Computed values

SnGe3SSe3 [Pm] was studied in rev-vdW-DF2, where its computed band gap equals 0.7 eV.

PtNi3Si4 [Pm, no. 6] was studied in MACE-MPA-0 (machine-learned potential), where its formation energy equals -0.5 eV/atom.

RuNi2Si6 [P-3m1, no. 164] (+1.6% isotropic strain within the (0001) plane) was studied in PET-OMat-S (machine-learned potential), where its energy relative to the unstrained cell equals 4.697 meV/atom and its mean in-plane stress, positive in tension equals 3.525 GPa.

AgGaSn [I4mm, no. 107] (-1% isotropic strain within the (001) plane) was studied in PBEsol, where its strain normal to the (001) plane equals 1.050 %.

ZrSe2 (zirconium diselenide) [P-3m1, no. 164] (under uniaxial strain of +2% in the [1-100] direction, other dimensions fixed) was studied in LDA (remark: without LO-TO splitting), where its highest zone-center phonon equals 244 cm-1.

KBiHfTiO6 [F-43m, no. 216] was studied in PBEsol, where its volume equals 13 Å³/atom.

An isolated sheet of SnSe2 (tin diselenide) (+1.5% equibiaxial in-plane strain) was studied in HSE06, where its computed band gap equals 1.5 eV.

Within r2SCAN, W2CoPt [Pmm2] is found to have a formation energy of 0.0 eV/atom.

Within PBEsol, CrNiTe2 [P-3m1, no. 164] (-1.5% strain applied along the [11-20] axis) is found to have a mean transverse strain of 0.509 %.

Mg2CdSn5Se8 [Pm] was studied in rev-vdW-DF2 (remark: doubtful), where its hole mass (harmonic mean over directions) equals 1.193 m_e.

PdAuSn8 [C222] was studied in revPBE, where its formation energy equals -0.1 eV/atom.

ordered Ba0.5Ca0.5TiO3 [Fm-3m, no. 225] (+0.75% isotropic strain within the (111) plane) was studied in PBEsol, where its volume equals 12 Å³/atom.

Within LDA, NaNbO3 [Pm-3m] is found to have a computed smallest direct gap of 2.426 eV. Experimentally, NaNbO3 (Pbcm) has a smallest direct gap of 4.45 eV (295 K, spectroscopic ellipsometry).

Within PET-OMat-S (machine-learned potential), In3GaAl2Sb6 [P3m1, no. 156] is found to have a formation energy of -0.1 eV/atom.

Li2Mn3F8 [R-3m, no. 166] was studied in rev-vdW-DF2, where its volume equals 13 Å³/atom.

Within LDA, Cr2AlBi [P21] (+1% biaxial strain in the (001) plane) is found to have a longest distance from Bi to its first shell of neighbours of 3.233 Å and a strain normal to the (001) plane of -1.044 %.

Within PBE+U, Ca2TiMnO6 [Fm-3m, no. 225] (remark: not the ground state; doubtful) is found to have an electron effective mass of 0.42 m_e.

Within RPBE+D3, SnGeSi2O8 [Cmmm] (-0.8% biaxial strain in the (001) plane) is found to have an electron effective mass of 0.29 m_e.

hcp ruthenium [P63/mmc, no. 194] was studied in PBE, where its density of states within about 0.2 eV of the Fermi level equals 0.817 states/eV per atom and its mean Fermi velocity equals 6.661 10⁵ m/s.

Ni2OSBr2 [Pmm2] was studied in LDA+U, where its magnetic moment equals 0.3 μB/atom.

Within PBE, AgVO3 (silver metavanadate) [Fd-3m, no. 227] (fixed AgTaO3 cell) is found to have a computed smallest direct gap of 0.950 eV.

Heusler Co2VSi (fixed Co2FeSi cell) was studied in RPBE, where its magnetic moment equals 0.7 μB/atom.

cristobalite-like boron phosphate was studied in PBE, where its electron effective mass equals 0.58 m_e.

Sn3CGe2 [I-4m2, no. 119] (+4.5% strain applied along the [110] axis) was studied in PBEsol, where its density of states within about 0.2 eV of the Fermi level equals 0.175 states/eV per atom, its energy relative to the unstrained cell equals 10.33 meV/atom and its uniaxial stress, positive in tension equals 3.255 GPa.

alpha-sodium hydroxide [Cmcm, no. 63] (initially P21/m) was studied in PBE, where its volume equals 11 Å³/atom. As measured, NaOH (P21/m) has a volume of 10.98 Å³/atom (diffraction).

Within LDA, PbSi4C3Ge2 [P3m1, no. 156] is found to have a volume of 14 Å³/atom.

beta-copper(I) chloride was studied in PBEsol, where its hole mass (harmonic mean over directions) equals 0.787 m_e. In the lab, CuCl (F-43m) shows a hole mass of 2 m_e.

TlBiSe2 [R-3m] was studied in PET-OMAD-S (machine-learned potential), where its volume equals 29 Å³/atom.

Within PET-OMat-S (machine-learned potential), TiCoSi4 [Amm2, no. 38] is found to have a bulk modulus of 130 GPa.

AuAsSSe [Amm2, no. 38] (at p = 1 GPa) was studied in PBE, where its density of states within about 0.2 eV of the Fermi level equals 0.185 states/eV per atom and its mean Fermi velocity equals 5.845 10⁵ m/s.

ordered Sn0.5Ge0.5 [R3m, no. 160] (under biaxial strain of +1.6% in the (0001) plane, other dimensions fixed) was studied in PBEsol, where its mean distance to the nearest neighbour equals 2.621 Å, its shortest distance from Ge to its first shell of neighbours equals 2.478 Å and its longest distance from Ge to its first shell of neighbours equals 2.681 Å.

ordered Ge0.5Si0.5SSe [P1, no. 1] (P1 ordering, 67% unlike pairs) was studied in PET-OMAD-S (machine-learned potential), where its volume equals 24 Å³/atom.